First-principles data

* B1 CdO, +1.6% isotropic strain within the (001) plane: optB86b-vdW average volume per atom 13.5 Å³ per atom [experiment: unstrained CdO (Fm-3m): volume = 12.94 Å³/atom (diffraction)]
* BeZn$_3$Se$_4$ (space group #215), under uniaxial strain of +1.5% in the [001] direction: MS-B86bl average volume per atom 21.7 Å³ per atom
* In$_6$N$_2$P$_3$As (space group #8): r2SCAN meta-GGA average volume per atom 22.3 Å³ per atom
* Pb$_5$CdSeTe$_5$ (space group #156), -1.6% isotropic strain within the (0001) plane: PET-OMAD-S (machine-learned potential) average volume per atom 31.0 Å³ per atom
* Mo$_2$Ni (space group #140), -1.6% isotropic strain within the (001) plane: SOGGA average volume per atom 13.4 Å³ per atom
* WRh3 (space group P63/mmc): GGA-PBEsol average volume per atom 13.9 Å³ per atom [experiment: volume = 14.00 Å³/atom (diffraction)]
* C$_4$S$_6$ (space group #14), 1.5 GPa: PET-OMAD-S+D3(BJ) (machine-learned potential) average volume per atom 15.4 Å³ per atom
* HfPdHg$_2$ (space group #123): MS-PBEl average volume per atom 19.2 Å³ per atom
* SrHg4Ge3 (space group P4/mmm): r2SCAN+D3(BJ) average volume per atom 23.9 Å³ per atom
* Cu2Cr3NbS8 (space group R-3m): HSE12 average volume per atom 17.8 Å³ per atom
* Sr$_2$CoPd$_3$Ga$_4$ (space group #115): PET-OMat-S (machine-learned potential) (remark: doubtful: it relaxed to a cell whose proportions differ from the given one's by over 8%) average volume per atom 19.9 Å³ per atom
* Co$_4$Rh$_5$Zn (space group #123), under uniaxial strain of -1% in the [100] direction: PET-OMat-S (machine-learned potential) average volume per atom 12.8 Å³ per atom
* chalcopyrite CdGeAs$_2$: HSE06 hybrid DFT average volume per atom 25.3 Å³ per atom
* B5PAs3Sb (space group R3m), +1% biaxial strain in the (10-10) plane: GGA-PBEsol average volume per atom 14.3 Å³ per atom
* Ta2Re7 (space group P-3m1): GGA-PBEsol average volume per atom 15.2 Å³ per atom
* BaPbHfNbO$_6$ (space group #119): GGA-PBEsol average volume per atom 13.7 Å³ per atom
* Ruddlesden-Popper Ba2ZrO4 (space group I4/mmm): DFT-LDA average volume per atom 16.2 Å³ per atom [experiment: volume = 17.16 Å³/atom (diffraction)]
* Ti$_3$Cu$_2$NiGa$_2$Al (space group #38): GGA-PBEsol average volume per atom 13.9 Å³ per atom
* BaHfTa2O8 (space group P-3m1): optPBE-vdW average volume per atom 18.4 Å³ per atom
* kyanite (Al2SiO5) (space group P-1), -1.2% biaxial strain in the (100) plane: rigid-ion Morse (force field) average volume per atom 8.9 Å³ per atom [experiment: unstrained Al2SiO5 (P-1): volume = 9.17 Å³/atom (diffraction)]
* C$_4$H$_9$NO$_4$Se (space group #7), -0.8% isotropic strain within the (001) plane: rVV10 average volume per atom 9.7 Å³ per atom
* ThBi (space group Pm-3m): r2SCAN meta-GGA average volume per atom 30.6 Å³ per atom
* Ag$_3$NbO$_4$ (space group #121): HSE06 hybrid DFT average volume per atom 16.7 Å³ per atom
* Cs$_2$HAuBr$_6$ (space group #139): PET-OMat-S (machine-learned potential) average volume per atom 36.2 Å³ per atom